First-principles data

compound & symmetry & case & theory & remark & result & experiment \\
\hline
AlScYLaO6 & R3 & +0.8% biaxial strain in the (10-10) plane & r2SCAN meta-GGA & - & lattice parameter c 13.45 Å; crystallographic density Dx 5.521 g/cm^3; ⟨dNN⟩ 2.014 Å; shortest O–X distance (X in the first shell) 1.906 Å; maximum first-shell O–neighbour separation r_max 2.284 Å; strain along the (10-10) plane normal -0.518 % & - \\
Rb4GaVF12 (rubidium gallium vanadium fluoride) & P-3m1 & +1.5% uniaxial strain along [0001] & DFT (PBEsol) & doubtful & lattice parameter c 10.34 Å & - \\
manganese(II) chromite (MnCr2O4) & I41md & +3% biaxial strain in the (100) plane & DFT (PBEsol) & - & lattice parameter c 8.434 Å; crystallographic density Dx 4.968 g/cm^3; ⟨dNN⟩ 1.997 Å; shortest Cr–X distance (X in the first shell) 1.984 Å; maximum first-shell Cr–neighbour separation r_max 2.022 Å; strain along the (100) plane normal -2.908 % & unstrained MnCr2O4 (spinel, Fd-3m): density = 4.951 g/cm³ (X-ray density) \\
AlB2-type zirconium boride & - & +1.2% uniaxial strain along [11-20] & DFT (PBE) & - & lattice parameter c 3.534 Å; crystallographic density Dx 6.021 g/cm^3; ⟨dNN⟩ 2.066 Å; shortest Zr–X distance (X in the first shell) 2.545 Å; maximum first-shell Zr–neighbour separation r_max 2.555 Å; average transverse strain -0.180 % & unstrained ZrB2 (AlB2-type hexagonal (C32), P6/mmm): a = 3.167, c = 3.531 Å (ceramic, X-ray diffraction); unstrained ZrB2 (P6/mmm): density = 6.09 g/cm³ (X-ray density) \\
SnGeSeTe & P4mm & -1.5% uniaxial strain along [100] & DFT (PBEsol) & - & lattice parameter c 6.151 Å; crystallographic density Dx 6.165 g/cm^3; ⟨dNN⟩ 2.767 Å; shortest Te–X distance (X in the first shell) 2.973 Å; maximum first-shell Te–neighbour separation r_max 3.128 Å; average transverse strain 0.463 % & - \\
YZnGaO4 (yttrium zinc gallium oxide) & R3m & -0.8% biaxial strain in the (10-10) plane & DFT (PBEsol) & - & lattice parameter c 24.83 Å; crystallographic density Dx 5.625 g/cm^3; ⟨dNN⟩ 1.974 Å; shortest Zn–X distance (X in the first shell) 1.951 Å; maximum first-shell Zn–neighbour separation r_max 2.036 Å; strain along the (10-10) plane normal 0.902 % & - \\
SbFeSe3 & R3 & +1.6% uniaxial strain along [11-20] & DFT (PBEsol) & - & lattice parameter c 16.82 Å; crystallographic density Dx 6.211 g/cm^3; ⟨dNN⟩ 2.482 Å; shortest Se–X distance (X in the first shell) 2.408 Å; maximum first-shell Se–neighbour separation r_max 2.885 Å; average transverse strain -0.576 % & - \\
KScO2 (potassium scandium oxide) & R-3m & -1.5% uniaxial strain along [1-100] & DFT (PBEsol) & - & lattice parameter c 18.25 Å; crystallographic density Dx 3.600 g/cm^3; ⟨dNN⟩ 2.264 Å; shortest O–X distance (X in the first shell) 2.126 Å; maximum first-shell O–neighbour separation r_max 2.146 Å; average transverse strain 0.319 % & unstrained KScO2 (R-3m): c = 18.3 Å (powder, X-ray diffraction); unstrained KScO2 (α-NaFeO2 type, R-3m): density = 3.46 g/cm³ (powder) \\
scandium orthoaluminate (ScAlO3) & R32 & +1.5% biaxial strain in the (10-10) plane & DFT (PBE) & - & lattice parameter c 13.88 Å; crystallographic density Dx 3.808 g/cm^3; ⟨dNN⟩ 1.971 Å; shortest Sc–X distance (X in the first shell) 2.029 Å; maximum first-shell Sc–neighbour separation r_max 2.249 Å; strain along the (10-10) plane normal -1.071 % & unstrained ScAlO3 (perovskite, Pnma): density = 4.28 g/cm³ \\
Bi3SbTe6 & R3m & -1% biaxial strain in the (001) plane & PBE+D3(BJ) & - & lattice parameter c 61.03 Å; crystallographic density Dx 7.675 g/cm^3; ⟨dNN⟩ 3.074 Å; shortest Sb–X distance (X in the first shell) 3.009 Å; maximum first-shell Sb–neighbour separation r_max 3.154 Å; strain along the (001) plane normal 1.112 % & - \\
Sr2RuNbO6 (strontium ruthenium niobium oxide) & I4/m & -2% uniaxial strain along [110] & DFT (PBEsol) & - & lattice parameter c 7.998 Å; crystallographic density Dx 6.324 g/cm^3; ⟨dNN⟩ 2.095 Å; shortest Sr–X distance (X in the first shell) 2.607 Å; maximum first-shell Sr–neighbour separation r_max 3.015 Å; average transverse strain 0.429 % & - \\
YScInN3 (yttrium scandium indium nitride) & I4mm & -1% biaxial strain in the (100) plane & DFT (PBE) & - & lattice parameter c 14.03 Å; crystallographic density Dx 6.180 g/cm^3; ⟨dNN⟩ 2.268 Å; shortest In–X distance (X in the first shell) 2.263 Å; maximum first-shell In–neighbour separation r_max 2.522 Å; strain along the (100) plane normal 0.567 % & - \\
Ti4VN5 (titanium vanadium nitride) & R-3m & +2.25% biaxial strain in the (11-20) plane & r2SCAN meta-GGA & - & lattice parameter c 37.24 Å; crystallographic density Dx 5.379 g/cm^3; ⟨dNN⟩ 2.112 Å; shortest N–X distance (X in the first shell) 2.098 Å; maximum first-shell N–neighbour separation r_max 2.171 Å; strain along the (11-20) plane normal -1.288 % & - \\
Ta3Ti2V2C7 & R-3m & -0.75% biaxial strain in the (11-20) plane & DFT (PBEsol) & - & lattice parameter c 51.68 Å; crystallographic density Dx 9.842 g/cm^3; ⟨dNN⟩ 2.129 Å; shortest C–X distance (X in the first shell) 2.084 Å; maximum first-shell C–neighbour separation r_max 2.192 Å; strain along the (11-20) plane normal 0.446 % & - \\
β-Ge3N4 & P63/m & +1.2% uniaxial strain along [1-100] & DFT (PBEsol) & - & lattice parameter c 3.078 Å; crystallographic density Dx 5.235 g/cm^3; ⟨dNN⟩ 1.838 Å; shortest Ge–X distance (X in the first shell) 1.836 Å; maximum first-shell Ge–neighbour separation r_max 1.856 Å; average transverse strain -0.354 % & unstrained Ge3N4 (rhombohedral, R-3): density = 5.25 g/cm³ (pycnometry); unstrained Ge3N4 (β, P63/m): a = 8.028, c = 3.077 Å \\
tantalum monophosphide (TaP) & I41md & -1.5% uniaxial strain along [100] & DFT (PBEsol) & - & lattice parameter c 11.36 Å; crystallographic density Dx 11.41 g/cm^3; ⟨dNN⟩ 2.510 Å; shortest Ta–X distance (X in the first shell) 2.505 Å; maximum first-shell Ta–neighbour separation r_max 2.516 Å; average transverse strain 0.515 % & unstrained TaP (body-centered tetragonal, I41md): a = 3.318, c = 11.347 Å; unstrained TaP (tetragonal, I41md): density = 11.15 g/cm³ \\